[PET-OMat-S (machine-learned potential)] ordered Ge0.25Si0.75O2 (Immm, #71), uniaxial strain ε = -3% along [010]: volume = 8.3 Å³/atom
[PBE+D3(BJ)] Sn2S3Se (Pm): calculated band gap = 0.97 eV
[r2SCAN] IrGe (Pnma), +1% biaxial strain in the (001) plane: calculated band gap = 0.00 eV [observed: unstrained IrGe (B13, MnP type, Pnma): band gap = 0 eV (a metal, no gap)]
[SevenNet-0 (machine-learned potential)] Bi1 Hf2 Li1 O6 (R3, #146): formation energy = -2.75 eV/atom
[r2SCAN] Mg2 O6 Sn1 Zr1 (P4/mmm, #123): electron effective mass = 0.31 m_e
[r2SCAN+D3(BJ)] Se2 Ta1 Te2 W1 (P-6m2, #187): formation energy = -0.42 eV/atom
[PBEsol] WZ InP: volume = 25.4 Å³/atom [observed: InP (F-43m): volume = 25.27 Å³/atom (diffraction)]
[PBEsol] Al1 In1 N10 Sc8 (R-3m, #166), 9 GPa: calculated band gap = 0.18 eV
[PBE] ordered Cs0.5Na0.5Cl (R-3m, #166), +3% equibiaxial strain in (0001): strain normal to the (0001) plane = -2.379 %
[r2SCAN+rVV10] Al1 Ga2 N3 (Fmm2, #42): formation energy = -0.58 eV/atom
[PBE] Co9 Si2 Sm1 (I4_1/amd, #141): volume = 12.3 Å³/atom [observed: volume = 12.49 Å³/atom (diffraction)]
[Tersoff (force field)] Ge-III, uniaxial strain ε = -0.75% along [110]: volume = 21.7 Å³/atom [observed: unstrained Ge (P43212): volume = 20.45 Å³/atom (diffraction)]
[HSE06@PBE] ordered Ge0.5Sn0.5Br2 (P4/nmm, #129): calculated band gap = 1.96 eV
[PBE] Ta1 W1 (Cmmm, #65), uniaxial strain ε = -1.5% along [001]: calculated band gap = 0.00 eV
[PET-MAD-S 1.6 (machine-learned potential)] Ge2 Si3 Sn1 (P3m1, #156), +0.5% equibiaxial strain in (0001) (remark: without LO-TO splitting): highest zone-center phonon = 470 cm-1
[HSE06] Bi2 Sn1 Te4, freestanding sheet: calculated smallest direct gap = 1.318 eV
[GW (G₀W₀@PBE)] MgCd2ZnS4 (P3m1), +1.5% biaxial strain in the (0001) plane: calculated band gap = 2.63 eV
[PBEsol0] ordered In0.25Al0.75Sb (Amm2, #38): calculated smallest direct gap = 1.961 eV
[PBE] ordered NiSi0.5Ge0.5 (Pmc2_1, #26), uniaxial strain ε = -1.5% along [010]: density of states within about 0.2 eV of the Fermi level = 0.289 states/eV per atom, energy relative to the unstrained cell = 1.104 meV/atom, uniaxial stress, positive in tension = -1.833 GPa
[PBEsol] Re1 Se1 Te1, freestanding sheet, using the WSeTe cell parameters: work function = 4.28 eV
[PBE] Mn1 V1 (Pm-3m, #221), +3.6% [001]/[110] shear strain: mean Fermi velocity = 4.900 10⁵ m/s, energy relative to the unstrained cell = 4.772 meV/atom, shear stress = 3.462 GPa
[LDA] Hf1 Pt1 S2 Se2, freestanding sheet, biaxial strain ε∥ = +1.6%: hole mass (harmonic mean over directions) = 0.315 m_e
[MACE-MPA-0 (machine-learned potential)] HfWC (Pnma): shear modulus (Hill average) = 74.55 GPa, Young's modulus (Hill average) = 201.0 GPa
[LAK] PbSi5C6 (P3m1) (remark: doubtful: it includes the strain energy of another functional's geometry): formation energy = 0.18 eV/atom
[HSE06@PBE] cinnabar (HgS), ε_biax = -2.25% in the (10-10) plane, all other strains zero: calculated band gap = 1.73 eV [observed: unstrained HgS (P3121): band gap = 2.0 eV (red form)]
[PBE] Mo3 S1 Se5, freestanding sheet (remark: doubtful): ionization potential = 5.52 eV
[PW91+SOC] ZrW2 (Fd-3m), -3.6% biaxial strain in the (001) plane: density of states within about 0.2 eV of the Fermi level = 0.533 states/eV per atom
[SevenNet-l3i5 (machine-learned potential)] Hg2 S1 Se3 Zn2 (Pm, #6): shear modulus (Hill average) = 16.27 GPa, Young's modulus (Hill average) = 44.06 GPa, Poisson's ratio (Hill average) = 0.354, longitudinal speed of sound in a polycrystal = 3.367 km/s, transverse speed of sound in a polycrystal = 1.602 km/s, elastic Debye temperature = 180.6 K
[r2SCAN] C1 Nb2 Si1 (P4/mmm, #123), +2% equibiaxial strain in (001): calculated band gap = 0.00 eV
[MACE-MPA-0 (machine-learned potential)] AuCu3 (P-6m2): formation energy = 0.07 eV/atom [observed: AuCu3 (Pm-3m): formation enthalpy = -29 kJ/mol (320 K)]
[PET-OMAD-S (machine-learned potential)] KNaMg2As2 (P4mm): volume = 24.7 Å³/atom
[LAK] Ga5 Pb3 (C222, #21): density of states within about 0.2 eV of the Fermi level = 0.409 states/eV per atom